1. Ba-substituted rocksalt MgO (4 Ba_Mg per 16-f.u. cell), P1, one SQS, σij = 0: DD-PBE0 on r2SCAN+rVV10 geometries (remark: not checked against measurements; the rock-salt cell is probably only metastable; the rock-salt cell is partly reconstructed) calculated band gap 5.4 eV
2. C15 CaAl2, orientation-averaged, single crystal, diffuse surface scattering (p = 0): PBEsol + a Boltzmann size-effect model (remark: not checked against measurements; its bulk resistivity comes from a calculation that missed its lab check) square-wire resistivity at 295 K (5 nm wide) 32.2 μΩ cm, square-wire resistivity at 295 K (10 nm wide) 21.0 μΩ cm, square-wire resistivity at 295 K (20 nm wide) 15.3 μΩ cm, square-wire resistivity at 295 K (50 nm wide) 12.1 μΩ cm
3. HCHO on hydroxylated α-Al2O3(0001) with 15.3 bridging OH per nm², molecular adsorbate, areal density 0.73 nm⁻²: r2SCAN+rVV10 (remark: not checked against measurements) adsorption energy (negative if bound) -0.52 eV
4. CdCl2-type NiCl2 (R-3m): rev-vdW-DF2 (remark: open d shells are described poorly without a U) volume 20 Å³ per atom; vs experimental value: volume = 20.31 Å³/atom (diffraction)
5. HfSiO4 (I41/amd), Zn on Hf's site: r2SCAN (remark: this charge state isn't settled) distance from the Zn atom to its nearest neighbour, O (charge +1) 1.87 Å, displacement of the Zn atom from the lattice site (charge +1) 0.39 Å
6. the reaction CH2OH* → CH2* + OH* on Si-terminated hexagonal MoSi2(10-11): optB88-vdW//rev-vdW-DF2 (remark: not checked against measurements; the surface itself rearranges) reaction energy (each species adsorbed separately) -1.58 eV
7. 180° DW on (11-20) in wurtzite-type Al0.917Y0.083N, {11-20} inversion domain boundary, 240 sites, one random draw of the alloy disorder: r2SCAN on r2SCAN+rVV10 geometries (remark: not checked against measurements) wall energy 233 mJ/m², mean barrier for the wall to move one step, held flat 273 mJ/m²
8. interstitial C in a TiN(001)/m-ZrO2(010)/TiN(001) stack with an excess of 5.5 O per nm², separation of 1.3 Å from the electrode's top atomic plane facing interface 1, areal concentration 9.2×10¹³ cm⁻²: LAK (remark: one site in one model; not checked against measurements) formation energy at the electrode's Fermi level (against graphite) 3.00 eV
9. a-Si3N4 with 4.3 NH2/nm² and 4.3 NH/nm², surface N atom (bonded to H and 2 Si, and to In of the adsorbate; 0.8 Å below the adsorbate-free surface's top heavy atom) beside reacted InMe3 (split into C2H6In (on N) and CH3 (on Si)), adsorbate coverage of 0.86 per nm²: PBEsol ΔSCF on r2SCAN+rVV10 geometries (remark: its lab check passed, but had no case like this; one small patch, and a learned potential made the glass; the surface is metastable, as it has a lower form; other products may be lower) core-level N 1s binding energy (from the vacuum level of the adsorbate-free surface, calibrated to one measured line) 402.29 eV, core-level N 1s binding-energy shift (relative to the substrate's own line) 1.13 eV
10. gas-phase reaction Al(CH3CH(CH3)O)(CH3)2 + Si(O)(OSiH3)3 → Al(CH3CH(CH2)O)(CH3)2 + Si(OH)(OSiH3)3, second reactant: a molecular model of a non-bridging oxygen, which is an Si-O radical; surface modeled: silica: ωB97X-D3(BJ) (remark: the pair has a much lower bound form, so the molecule may stay on the site instead) reaction entropy at 298 K and 1 bar -9.1 J/(mol K), zero-point contribution to the reaction enthalpy -7.9 kJ/mol
11. a free-standing (101) film of 8 cation layers cut from polar orthorhombic (Pca21) Hf0.5Zr0.5O2, polar axis c, Hf and Zr in alternate planes, with 5 H2O taken up on each face per 37 Å² cell: r2SCAN+rVV10 (remark: not checked against measurements) change from the bulk in the spacing between cation layers 1 and 2 (counted from the polarization's positive face) -7.7 %, change from the bulk in the spacing between cation layers 2 and 3 (counted from the polarization's positive face) 2.5 %, change from the bulk in the spacing between cation layers 3 and 4 (counted from the polarization's positive face) 1.3 %, change from the bulk in the spacing between cation layers 4 and 5 (counted from the polarization's positive face) 0.8 %, change from the bulk in the spacing between cation layers 5 and 6 (counted from the polarization's positive face) 1.0 %, change from the bulk in the spacing between cation layers 6 and 7 (counted from the polarization's positive face) 0.7 %
12. amorphous phase of In-Ga-Zn-O with 3:2:1 cation stoichiometry, O vacancy (charge +1; the missing O was bonded to 1 In and 2 Ga; nearest metals Ga at 1.8 Å, Ga at 2.1 Å, In at 2.6 Å, Ga at 3.3 Å and Zn at 3.6 Å): LAK on r2SCAN geometries (remark: not checked against measurements; a learned potential made the glass; it may ionize in a larger cell; this form is never the stable one in HSE06) standard deviation of the whole ESR pattern from In, Ga and H hyperfine splittings 72.0 mT, standard deviation of the whole ESR pattern from In, Ga and H hyperfine splittings (without the nucleus that adds most) 23.9 mT, participation ratio of the spin (as a share of a cell of about 170 atoms) 0.046
13. gaseous AlH2(NMe2), name: (dimethylamido)dihydridoaluminium: ωB97X-D3(BJ) zero-point energy 2.630 eV
14. gas-phase dissociation AlH2(OMe) → AlH2 + OCH3: CCSD(T)//ωB97X-D3(BJ) (remark: not checked against measurements) bond dissociation energy at 0 K 5.02 eV
15. bare Ru(0001), ordered monolayer of the phosphonic acid C4H11O3P (R-PO(OH)2 → RPO3* + H2, R = butyl), 3.97 molecules per nm², 1 per cell: optB88-vdW on rev-vdW-DF2 geometries (remark: not checked against measurements) reaction energy per molecule (from the uncoated surface and the gas, negative if favourable) -2.42 eV
16. clean (111) surface of copper, reaction [C2H3O2]* + HfCp2Cl2 → Cl* + [C2H3O2]Hf(C5H5)2Cl* (HfCp2Cl2 = dichlorobis(cyclopentadienyl)hafnium) at a full inhibitor layer of acetic acid (bound by AcOH → C2H3O2* + ½ H2; 6.7 per nm²), less one molecule per cell,, A = 1.48 nm² per cell: r2SCAN+rVV10 reacting Hf-O distance at the transition state 2.64 Å, reacting Hf-Cl distance at the transition state 2.44 Å, reacting Cl-Cu distance at the transition state 3.92 Å